First-principles data

Compound & Space group & System & Method & Remark & Result & expt. \\
\hline
MoVO3F2 & Cmcm & - & PBE+U & - & volume per atom 13.5 Å3/atom & - \\
γ-TiH & P4_2/mmc & biaxially strained by +3% in the (001) plane & PW91 & - & volume per atom 10.3 Å3/atom & - \\
Ti2PbCaO6 & P4mm & 10 GPa & DFT (PBE) & doubtful & refractive index difference n_e − n_o -0.111 & - \\
BaSrZr2O6 & P4/mmm & - & r2SCAN+rVV10 & doubtful & reciprocal of the direction-averaged inverse hole effective mass 1.267 m_0 & - \\
Co & Fm-3m & - & DFT (PBEsol) & - & volume per atom 10.5 Å3/atom & volume 11.13 Å³/atom (diffraction) \\
Al2RhRu & Fm-3m & - & DFT (PBE) & without LO-TO splitting & top zone-centre optical mode 331 cm⁻¹ & - \\
Rh3Pt7 & P3m1 & - & DFT (PBEsol) & doubtful & largest atomic spin magnetic moment 0.231 μ_B & - \\
BiBaO2Cl & Cmcm & in the PbBiO2Cl lattice & PET-MAD-S 1.6 (machine-learned potential) & without LO-TO splitting & top zone-centre optical mode 586 cm⁻¹ & - \\
MnFe4 & I4/mmm & - & MEAM (force field) & - & Voigt–Reuss–Hill shear modulus 79.59 GPa; isotropic Young's modulus in the Voigt–Reuss–Hill (VRH) scheme 205.3 GPa; elastic stiffness coefficient c11 226.4 GPa; elastic stiffness coefficient c12 131.6 GPa; elastic stiffness coefficient c13 128.3 GPa; elastic stiffness coefficient c33 234.8 GPa & - \\
AlLiO2 & P4_12_12 & biaxially strained by -1.6% in the (001) plane & rigid-ion Morse (force field) & - & energy relative to the unstrained structure 1.590 meV per atom; average of the two in-plane principal stresses (tension taken as positive) -1.522 GPa & - \\
Zn2RbAsSe & I-4m2 & - & DFT (PBEsol) & - & volume per atom 28.0 Å3/atom & - \\
ScInSi2O7 & C2 & - & DFT (PBEsol) & - & shortest Sc–X distance (X in the first shell) 2.081 Å; distance from scandium to the furthest atom in its first coordination sphere 2.167 Å & - \\